DFT results

GeO₈SiZr₂ (Cmm2, orthorhombic) by MACE-MPA-0 (machine-learned potential) → volume 11.0 Å³/atom
Hf₆CoBi₂ intermetallic (P6̄2m, hexagonal), +3% biaxial strain in the (0001) plane by PET-OMAD-S (machine-learned potential) → volume 21.3 Å³/atom
GeMgN₂ (P3m1, trigonal), +3% uniaxial strain along [0001] by r²SCAN → volume 12.2 Å³/atom
MgPbBi₂ intermetallic (P4/mmm, tetragonal) by PET-OMAD-S (machine-learned potential) → volume 28.2 Å³/atom
Ge₃Si (R3m, rhombohedral) by r²SCAN → volume 22.1 Å³/atom
tantalum tungsten nitride Ta₄WN₅ (P6̄m2, hexagonal), +2% uniaxial strain along [0001] by PET-OMat-S (machine-learned potential) → volume 11.0 Å³/atom
PbZn5S3Se3 (Cm) by LDA → volume 22.1 Å³/atom
L12 NbRu₃ (Pm3̄m, cubic), -2.4% biaxial strain in the (001) plane by r²SCAN → volume 14.2 Å³/atom
lithium bismuth oxide LiBiO₃ (R3̄, rhombohedral) by PBEsol → volume 12.4 Å³/atom
RuNiAl₂ intermetallic (P4/mmm, tetragonal) by PBEsol → volume 12.5 Å³/atom
Mo2S3Se (P3m1) by rev-vdW-DF2 → volume 18.8 Å³/atom
β-Cr₂N by LDA → volume 9.2 Å³/atom [observed: volume 9.97 Å³/atom (diffraction)]
anatase-type O₂Sn (I4₁/amd, tetragonal), +2.4% biaxial strain in the (001) plane by rigid-ion Morse (force field) → volume 13.6 Å³/atom [observed: unstrained O2Sn (P42/mnm): volume 11.97 Å³/atom (diffraction)]
Ti4Si3Ge (P2/m), -1% biaxial strain in the (100) plane by PET-OMAD-S (machine-learned potential) → volume 14.5 Å³/atom
rock-salt ClLi (Fm3̄m, cubic) by SevenNet-0 (machine-learned potential) → volume 16.9 Å³/atom [observed: volume 17.00 Å³/atom (diffraction)]
As₂S₃ (C2/m, monoclinic) by RPBE+D3 → volume 22.4 Å³/atom [observed: As2S3 (P21/c): volume 23.38 Å³/atom (diffraction)]
PdF2-type F₂Mg, at 5 GPa by r²SCAN → volume 9.7 Å³/atom [observed: F2Mg (P42/mnm) at ambient pressure: volume 10.88 Å³/atom (diffraction)]
CuF₄Sb (Cmmm, orthorhombic), at 12 GPa by PBEsol → volume 12.9 Å³/atom
CN₂Nb₂Ta (P6̄m2, hexagonal) by PET-MAD-S 1.6 (machine-learned potential) → volume 11.1 Å³/atom
strontium titanium tin oxide Sr₂TiSnO₆ (I4/m, tetragonal), +2.4% biaxial strain in the (001) plane by optB88-vdW → volume 13.4 Å³/atom
CdSn2O5 (Cmcm), -4.5% biaxial strain in the (001) plane by PET-OMat-S (machine-learned potential) → volume 14.0 Å³/atom
tungsten molybdenum nitride WMoN₂ (P3m1, trigonal), P3m1 order with 6% unlike pairs by LDA → volume 9.8 Å³/atom
copper oxide CuO (P4₂/mmc, tetragonal), -2.4% biaxial strain in the (001) plane by SevenNet-l3i5 (machine-learned potential) → volume 10.8 Å³/atom [observed: unstrained CuO (C2/c): volume 9.85 Å³/atom (diffraction)]
potassium manganese zinc fluoride K₂MnZnF₆ (P4/mmm, tetragonal) by PBE+U → volume 14.8 Å³/atom
chromium titanium hafnium nitride CrTiHfN₃ (P3m1, trigonal) by PBEsol → volume 9.7 Å³/atom
HfZrGe2O8 (P422) by PBEsol → volume 10.2 Å³/atom
zirconium niobium fluoride ZrNbF₆ (Fm3̄m, cubic) by PW91 → volume 18.2 Å³/atom
rhombohedral double perovskite Ba₂BiO₆Ta by MACE-MPA-0+D3(BJ) (machine-learned potential) → volume 16.0 Å³/atom
low cristobalite (O₂Si), +2% biaxial strain in the (100) plane by PBEsol → volume 15.6 Å³/atom [observed: unstrained O2Si (P41212): volume 14.35 Å³/atom (diffraction)]
scandium gallium oxide ScGaO₃ (Pnma, orthorhombic), +0.75% uniaxial strain along [001] by PBE → volume 10.4 Å³/atom
MnFe₂Pt₄Ni₅ intermetallic (Pmm2, orthorhombic), +3% uniaxial strain along [100] by PBEsol → volume 12.5 Å³/atom
YNbCoAu (Amm2), -1.5% uniaxial strain along [001] by SevenNet-l3i5 (machine-learned potential) → volume 19.1 Å³/atom